crystal, symmetry, system, functional, remark, result, experiment
ordered In₀.₇₅Ga₀.₂₅As₀.₇₅Sb₀.₂₅, "Pm, No. 6", -, PET-MAD-S 1.6 (machine-learned potential), -, formation enthalpy -0.32 eV/atom, -
Y2TaNbO8, P2, -, LDA, -, orientationally averaged effective hole mass (harmonic average) 1.793 m_0, -
Zr₃SnH, "Pm-3m, No. 221", in the unit cell of Ti₃SnH, HSE06, -, theoretical VBM–CBM gap 0.00 eV, -
RbVI3, P63/mmc, -, PBEsol, not the ground state; doubtful, conduction-band effective mass 0.74 m_0, -
CClN, "Pmmn, No. 59", at p = 6 GPa, LDA, -, theoretical VBM–CBM gap 4.16 eV, -
SrSb2SnO6, R3, +1.5% uniaxial strain along [0001], PET-OMAD-S+D3(BJ) (machine-learned potential), doubtful: it relaxed to a cell whose proportions differ from the given one's by over 8%, strain energy 0.521 meV/atom; longitudinal stress in uniaxial tension (+) or compression (−) 0.768 GPa, -
LaYAg₂, "P4/mmm, No. 123", -, r²SCAN, -, average DOS within approximately ±0.2 eV of the Fermi level 0.781 states/eV per atom; mean magnitude of the group velocity on the Fermi surface 4.461 10⁵ m/s; isotropically averaged Drude plasma energy 4.620 eV; free-carrier plasma energy in the ab plane 4.867 eV; c-axis unscreened plasma energy 4.083 eV; ρ0λ averaged over transport directions 13.01 10⁻¹⁶ Ω m², -
Y2Pt2Te, P-6m2, -, r2SCAN+rVV10, -, formation enthalpy -1.24 eV/atom, -
LiTiPdAl, "F-43m, No. 216", -, PBEsol, -, conduction-band effective mass 2.14 m_0, -
Cr₄Ru, "I4/m, No. 87", -, HSE06, -, theoretical VBM–CBM gap 0.00 eV, -
ordered CuAlSe₀.₅S₁.₅, "C2, No. 5", -, r²SCAN, -, theoretical VBM–CBM gap 2.02 eV, -
Ca3AlAsO3, P63/mmc, -, MACE-MPA-0 (machine-learned potential), -, average volume per atom 19.8 A^3/atom, -
ScCu₂GaO₄, "P-3m1, No. 164", "biaxially strained by +2.25% in the (0001) plane, cell otherwise fixed", r²SCAN, -, strain energy 10.70 meV/atom; average in-plane stress (tensile positive) 6.389 GPa, -
ordered Sn₀.₅Ge₀.₅AsSe, "Pnna, No. 52", -, BEEF-vdW, -, average volume per atom 31.4 A^3/atom, -
BaSrCu, "I4mm, No. 107", -, r²SCAN, -, phonon resistivity ρph perpendicular to c at T = 300 K 49.95 μΩ-cm; ρph(300 K) along c 46.50 μΩ-cm; electron-phonon mass enhancement parameter λ 0.504; conduction-electron mean free path at 300 K 4.508 nm, -
InGeTe₂, "R-3m, No. 166", biaxially strained by +3% in the (0001) plane, PBEsol, -, bulk resistivity at room temperature 40.7 μΩ-cm, -
zinc blende AlSb, -, at p = 1 GPa, PET-OMAD-S (machine-learned potential), -, directionally averaged lattice thermal conductivity κL at 300 K 43.66 W m⁻¹ K⁻¹; Tr(κL)/3 at 300 K with zero isotopic mass variance 44.54 W m⁻¹ K⁻¹, "AlSb (F-43m) at ambient pressure: thermal conductivity 0.56 W/(cm K), or 56 W/(m K)"
Ba₂SnS₄, "P2₁/m, No. 11", -, r2SCAN+SOC, -, formation enthalpy -1.70 eV/atom, -
Ti₃Cu₄, "I4/mmm, No. 139", -, r²SCAN, -, average DOS within approximately ±0.2 eV of the Fermi level 0.399 states/eV per atom; near-EF spin polarization -5.53 %; maximum spin magnetic moment on a single atom 0.388 Bohr magnetons, "ordered moment 0.17 μB (single crystal, for Ti, 5 K, single-crystal neutron diffraction)"
Na₆OTe₂, "P-3m1, No. 164", -, GW (G₀W₀@PBEsol), -, theoretical lowest direct bandgap 2.614 eV, -
Sn₂Si₂CGe₃, "Amm2, No. 38", "ε_[001] = -3%, uniaxial", r²SCAN, -, a-axis lattice constant 3.897 angstrom; lattice constant b 7.998 angstrom; unit-cell parameter c 10.93 angstrom; ρ 5.105 g/cm^3; average nearest-neighbor distance 2.278 angstrom; shortest Ge–neighbor distance in the first coordination shell 2.338 angstrom, -
Pb3Zn2S5, C2/m, -, PBEsol, -, formation enthalpy -0.50 eV/atom, -
Sc₂TiSe₄, "Cmmm, No. 65", -, LDA, -, average DOS within approximately ±0.2 eV of the Fermi level 0.709 states/eV per atom, -
Al₃NAs₂, "I-4m2, No. 119", -, PBEsol, -, average volume per atom 17.7 A^3/atom, -